Computed values

Within DFT (r2SCAN), tin monotelluride (Pnma, No. 62) (+1% [010] uniaxial strain) is found to have a calculated smallest direct gap of 0.744 eV. In the lab, unstrained SnTe (rock salt, Fm-3m) shows a band gap of 0.18 eV.
Within DFT (r2SCAN), Cu2ZnSiSSe3 (Cm) is found to have an average of the 4 shortest interatomic distances from the Zn site of 2.450 Å.
Within PBEsol+DMFT, Cl₆CsMnSc (P312, No. 149) (in the unit cell of CsScMnBr₆) is found to have a largest paramagnetic-state d-shell local moment at long times of 4.898 Bohr magnetons and a largest unscreened (instantaneous) d-shell local moment of 4.908 Bohr magnetons.
ordered Y₃Sc₀.₅Ga₀.₅N₄ (P2/m, No. 10) (biaxial ε_∥ = -3%, (001) plane) was studied in DFT (r2SCAN), where its volume per atom equals 13.0 Å3/atom.
Within MACE-MPA-0 (machine-learned potential), Ag₃Pt₄Sn (I4/mmm, No. 139) is found to have a single-crystal elastic constant C44 of 55.64 GPa, a Poisson's ratio ν_H in the Hill approximation of 0.358, a longitudinal wave speed c_L in a polycrystal of 3.641 km s⁻¹, a polycrystalline shear wave velocity of 1.713 km s⁻¹ and a Debye temperature from elastic constants of 223.7 K.
Within DFT (PBEsol), CoPd₂Pt₄ (R3m, No. 160) is found to have a volume per atom of 14.3 Å3/atom.
ordered Ba₁.₅Sr₀.₅GeO₄ (Amm2, No. 38) ([100], [010] shear strain component = +1.5%) was studied in BEEF-vdW, where its strain energy equals 0.515 meV/atom and its shear stress equals 0.735 GPa.
Within DFT (PBEsol), C₃Ge₅Si₇Sn (R3m, No. 160) is found to have a lowest q = 0 optical phonon frequency ν_opt (minus sign if imaginary) of 41.93 cm-1.
Within PBEsol+DMFT, Ca3Ni2O6 (R-3c) is found to have a calculated VBM–CBM gap of 1.25 eV.
Within DFT (r2SCAN), Cu₆NiZn (P4/mmm, No. 123) (biaxial ε_∥ = +1.5%, (001) plane) is found to have a density of states N(E) averaged over approximately E_F ± 0.2 eV of 0.334 states/eV per atom, a strain energy of 1.521 meV/atom and an avg. in-plane stress (+ = tension) of 1.698 GPa.
Within BLYP, gamma-TiAl (P4/mmm) is found to have a calculated VBM–CBM gap of 0.00 eV. Experiment gives TiAl (phase not stated) a band gap of 0 eV (metallic, no gap).
Within hybrid DFT (HSE06), CoSb2-type iridium dinitride (-2.25% biaxial (100) strain at constant perpendicular cell length) is found to have a mean nearest-neighbour distance of 1.595 Å, a minimum first-shell distance around Ir of 1.992 Å and a longest Ir–neighbour distance in the first coordination sphere of 2.062 Å.
GaMnRh₂ (Fm3̄m, No. 225) (in the unit cell of Co₂MnGa) was studied in LAK, where its calculated VBM–CBM gap equals 0.00 eV.
tetragonal indium(II) telluride (+1.6% [001] uniaxial strain) was studied in BEEF-vdW, where its median of the energy distribution of optical transitions equals 2.745 eV, its strain energy equals 1.155 meV/atom and its longitudinal stress in uniaxial tension (+) or compression (−) equals 0.667 GPa.
Within DFT (r2SCAN), Zr4HfAlN6 (C2/m) (-1% biaxial strain in the (001) plane) is found to have a lattice parameter a of 12.24 Å, a lattice constant b of 3.227 Å, a unit-cell parameter c of 8.085 Å, a ρ_calc of 7.141 g/cm^3, a mean nearest-neighbour distance of 2.041 Å and a minimum first-shell distance around Zr of 2.034 Å.
Within hybrid DFT (HSE06), Al₂LaO₆Sc (P3̄m1, No. 164) (+0.5% [112̄0] uniaxial strain) is found to have a reflectivity at 589 nm of 9.992 %, a refractive index at 589 nm of 1.924, an extinction coefficient k at 589 nm of 0.000, a refractive index at 193 nm of 2.505 and an extinction coefficient k at 193 nm of 0.429.
Within DFT (PBEsol), CoRuSc₄ (P4/mmm, No. 123) (+1.5% biaxial (001) strain at constant perpendicular cell length) is found to have a mean nearest-neighbour distance of 2.711 Å, a minimum first-shell distance around Ru of 2.725 Å and a longest Ru–neighbour distance in the first coordination sphere of 2.725 Å.
Within hybrid DFT (HSE06), AsKLiTl (R3m, No. 160) (in the unit cell of KLiTlSb) is found to have a calculated smallest direct gap of 1.330 eV.
Sc5Pt4Ga (P4/mmm) was studied in MS-B86bl, where its volume per atom equals 18.1 Å3/atom.
Ni2CoAl4 (R-3m) was studied in DFT (PBEsol), where its density of states N(E) averaged over approximately E_F ± 0.2 eV equals 0.757 states/eV per atom, its G_VRH equals 28.14 GPa, its modulus of elasticity (Hill average) equals 78.65 GPa, its single-crystal elastic constant C11 equals 154.7 GPa, its single-crystal elastic constant C12 equals 108.6 GPa and its single-crystal elastic constant C13 equals 116.9 GPa.
Within QSGW, elemental selenium (C222₁, No. 20) (-3% [010] uniaxial strain) is found to have a calculated VBM–CBM gap of 1.89 eV. Experiment gives unstrained Se (gray, helical chains, P3121) a band gap of 1.84 eV.
Pb4SnSe2Te3 (I4mm) was studied in DFT (PBEsol), where its E_form equals -0.40 eV per atom.
Within rMS-RPBEl, AlFe₃Ge₂ (P6/mmm, No. 191) is found to have a density of states N(E) averaged over approximately E_F ± 0.2 eV of 0.432 states/eV per atom, a spin polarisation near the Fermi level of -51.11 % and a largest single-site spin moment (m_max) of 1.649 Bohr magnetons.
Within PBEsol+SOC, UV₂ (P6/mmm, No. 191) is found to have a density of states N(E) averaged over approximately E_F ± 0.2 eV of 2.340 states/eV per atom.